Experiment gives RuS2 (Pa-3) a = 5.609 Å. Calculations on pyrite-type RuS2 (space group Pa-3) with DFT (r2SCAN) yield a lattice constant a of 5.640 Å.

With DFT-PBE, we obtain for MnGeP2 (space group I-42d) a lattice constant a of 5.543 Å and a lattice constant c of 10.584 Å.

As measured, Ba2GdInSe5 (Cmc21) has a = 4.269, b = 18.79, c = 13.269 Å (153 K, diffraction, on the paper's own axes). With optB88-vdW, we obtain for Ba2GdInSe5 (space group Cmc21) a lattice constant a of 4.313 Å, a lattice constant b of 18.947 Å and a lattice constant c of 13.355 Å.

In the lab, BeSO4 (I-4) shows a = 4.493, c = 6.894 Å (tetragonal). With hybrid DFT (HSE06), we obtain for BeSO4 (space group I-4) a lattice constant a of 4.569 Å and a lattice constant c of 6.915 Å.

Experimentally, LiAl3 (Pm-3m) has a = 4.01 Å (δ' (L12)). With BLYP, we obtain for δ′-LiAl3 (space group Pm-3m) a lattice constant a of 4.084 Å.

In experiments on UAl3 (Pm-3m), a = 4.28 Å (L1_2 (AuCu3 type)). Calculations on UAl3 (space group Pm-3m) with rev-vdW-DF2 yield a lattice constant a of 4.262 Å.

Experiment gives Cs5P5Se12 (P-4) a = 13.968, c = 7.546 Å (292 K, diffraction). Calculations on Cs5P5Se12 (space group P-4) with RPBE yield a lattice constant a of 14.905 Å and a lattice constant c of 8.133 Å.

With DFT (LDA), we obtain for NbBr5 (space group P-1) a lattice constant a of 6.301 Å, a lattice constant b of 6.837 Å, a lattice constant c of 9.319 Å, a cell angle α of 108.70 degrees, a cell angle β of 90.74 degrees and a cell angle γ of 116.42 degrees.

Experimentally, Cs2Ba3(P2O7)2 (P212121) has a = 9.017, b = 9.606, c = 18.689 Å (296 K, diffraction, on the paper's own axes). With HSEsol, we obtain for Cs2Ba3(P2O7)2 (space group P212121) a lattice constant a of 8.923 Å, a lattice constant b of 9.594 Å and a lattice constant c of 18.604 Å.

Experimentally, GaS (P63/mmc) has a = 3.585, c = 15.5 Å (hP8). With DFT (LDA), we obtain for beta-GaS a lattice constant a of 3.536 Å and a lattice constant c of 15.238 Å.

Measurements on Rb4Ge(P2Se6)2 (Pca21) find a = 14.188, b = 7.357, c = 24.291 Å (293 K, diffraction, on the paper's own axes). With DFT-PBEsol, we obtain for Rb4Ge(P2Se6)2 (space group Pca21) a lattice constant a of 14.407 Å, a lattice constant b of 7.173 Å and a lattice constant c of 24.145 Å.

As measured, CsBr (Pm-3m) has a = 4.3 Å (CsCl type). Calculations on CsCl-type CsBr with DFT (r2SCAN) yield a lattice constant a of 4.330 Å.

Experiment gives Ba3MgTa2O9 (P-3m1) a = 5.782, c = 7.067 Å (trigonal). With DFT (r2SCAN), we obtain for 1:2 ordered perovskite Ba3MgTa2O9 a lattice constant a of 5.794 Å and a lattice constant c of 7.120 Å.

Experimentally, CsGdCdSe3 (Cmcm) has a = 4.278, b = 15.832, c = 11.155 Å (153 K, diffraction, on the paper's own axes). Calculations on CsGdCdSe3 (space group Cmcm) with r²SCAN+D3 yield a lattice constant a of 4.282 Å, a lattice constant b of 15.844 Å and a lattice constant c of 11.163 Å.

Experimentally, Rh2Si (Pnma) has a = 5.41, b = 3.93, c = 7.38 Å (X-ray diffraction, on the paper's own axes). Calculations on Rh2Si (space group Pnma) with DFT-PBEsol yield a lattice constant a of 5.355 Å, a lattice constant b of 3.924 Å and a lattice constant c of 7.401 Å.

As measured, Ni3TeO6 (R3) has a = 5.106, c = 13.762 Å (295 K, X-ray powder diffraction). With r²SCAN+U, we obtain for Ni3TeO6 (space group R3) a lattice constant a of 5.117 Å and a lattice constant c of 13.805 Å.

With DFT (r2SCAN), we obtain for Nb2C (space group Pnma) a lattice constant a of 10.967 Å, a lattice constant b of 3.092 Å and a lattice constant c of 4.974 Å.

Measurements on NdN (Fm-3m) find a = 5.15 Å (NaCl type). Calculations on NaCl-type NdN with rev-vdW-DF2 yield a lattice constant a of 5.139 Å.

Measurements on FeAl (Pm-3m) find a = 2.91 Å (B2). With vdW-DF-cx, we obtain for B2 FeAl a lattice constant a of 2.852 Å.

In the lab, Ag3VO4 (C2/c) shows a = 10.176, b = 4.978, c = 10.214 Å (single crystal, 100 K, single-crystal X-ray diffraction, on the paper's own axes). With optB86b-vdW, we obtain for monoclinic Ag3VO4 a lattice constant a of 9.953 Å, a lattice constant b of 5.046 Å, a lattice constant c of 10.129 Å and a cell angle β of 115.19 degrees.

As measured, Li2In2GeS6 (Cc) has a = 12.165, b = 7.084, c = 12.131 Å (single crystal, 296 K, single-crystal diffraction, on the paper's own axes). With HSEsol, we obtain for Li2In2GeS6 (space group Cc) a lattice constant a of 12.150 Å, a lattice constant b of 7.089 Å, a lattice constant c of 12.107 Å and a cell angle β of 110.18 degrees.

Experimentally, Ca3Cr2Si3O12 (Ia-3d) has a = 11.999 Å (garnet, 299 K, X-ray diffraction). With BEEF-vdW, we obtain for Ca3Cr2Si3O12 garnet a lattice constant a of 12.145 Å.

With RPBE, we obtain for delta-Y2S3 a lattice constant a of 10.298 Å, a lattice constant b of 4.083 Å, a lattice constant c of 17.867 Å and a cell angle β of 98.59 degrees.

Experimentally, RhAs3 (Im-3) has a = 8.443 Å (skutterudite, 298 K). Calculations on skutterudite RhAs3 with PBE0 yield a lattice constant a of 8.451 Å.

In experiments on KB6 (Pm-3m), a = 4.232 Å (CaB6 type, 300 K, X-ray diffraction). Calculations on KB6 (space group Pm-3m) with RPBE yield a lattice constant a of 4.258 Å.

In experiments on CaI2 (P-3m1), a = 4.48 Å (CdI2 type). Calculations on CaI2 (space group P-3m1) with HSE06+D3 yield a lattice constant a of 4.410 Å and a lattice constant c of 6.789 Å.

In the lab, VB2 (P6/mmm) shows a = 2.998, c = 3.057 Å (AlB2 type). With r²SCAN0, we obtain for AlB2-type VB2 a lattice constant a of 2.972 Å and a lattice constant c of 2.962 Å.

In experiments on Cu3NbSe4 (P-43m), a = 5.655 Å (powder XRD). Calculations on sulvanite Cu3NbSe4 (space group P-43m) with vdW-DF-cx yield a lattice constant a of 5.601 Å.

Experiment gives LiCu3TiS4 (P-43m) a = 5.506 Å (single crystal, 293 K, single-crystal X-ray diffraction). Calculations on LiCu3TiS4 (space group P-43m) with MS2 yield a lattice constant a of 5.456 Å.

In the lab, V3Ir (Pm-3n) shows a = 4.785 Å (Cr3Si type). Calculations on A15 V3Ir with vdW-DF3-opt2 yield a lattice constant a of 4.751 Å.

Experiment gives Ni2TiAl (Fm-3m) a = 5.85 Å (L2_1 (Heusler)). Calculations on beta′-Ni2TiAl with DFT-PBEsol yield a lattice constant a of 5.830 Å.

In experiments on HoMnO3 (P63cm), a = 6.14, c = 11.415 Å (polycrystal, X-ray diffraction). Calculations on HoMnO3 (space group P63cm) with r²SCAN+U yield a lattice constant a of 6.103 Å and a lattice constant c of 11.412 Å.